Formula; Space group; Theory; Volume [Å³ per atom]; experiment
PaAsTe; I4/mmm; r2SCAN+rVV10; 25.1; -
La4Cu3Sb8; P-4m2; r2SCAN+rVV10; 26.1; -
Tl2FeHfO6; R3; r2SCAN+U; 12.7; -
Au2Ag9Pd; P4/mmm; r2SCAN meta-GGA; 17.1; -
Ca2Sc2Ge2O; I4/mmm; r2SCAN meta-GGA; 20.6; -
Rb5Cs2O2Br3; I4/mmm; r2SCAN+rVV10; 35.0; -
AgPt8; I4/mmm; r2SCAN meta-GGA; 15.4; -
pyrochlore Mn2Yb2O7; -; r2SCAN+U; 10.8; -
ScMgAuAl; F-43m; r2SCAN meta-GGA; 18.5; -
Ni5Sc; P6/mmm; r2SCAN meta-GGA; 12.5; volume 12.34 Å³/atom (diffraction)
Zn5AgPd2Mg2; P4/mbm; r2SCAN meta-GGA; 16.0; -
AgBi2Se3F; P21/m; r2SCAN meta-GGA; 24.7; -
Cu3ZnP4O14; P2_1/c; r2SCAN+U; 11.1; -
Ag2RbPSe2S2; C2; r2SCAN+rVV10; 24.1; -
Al4InAg3Ca2; P-4m2; r2SCAN meta-GGA; 21.3; -
VSeCl; C2/m; r2SCAN+rVV10; 21.5; -
PuTm2Rb3S6; C2/m; r2SCAN+rVV10; 26.8; -
La2MnIr4Ge3; P-4m2; r2SCAN meta-GGA; 18.7; -
PdMg2Sr; Cmcm; r2SCAN meta-GGA; 25.4; -
Zn5Rh3; Cmmm; r2SCAN meta-GGA; 13.4; -
Ni5Cr; Cmmm; r2SCAN meta-GGA; 10.8; -
C30H34N8O8; P-1; r2SCAN+rVV10; 9.0; -
PtCs2Po2; Immm; r2SCAN+rVV10; 39.9; -
RuCdKCl6; P312; r2SCAN+rVV10; 27.2; -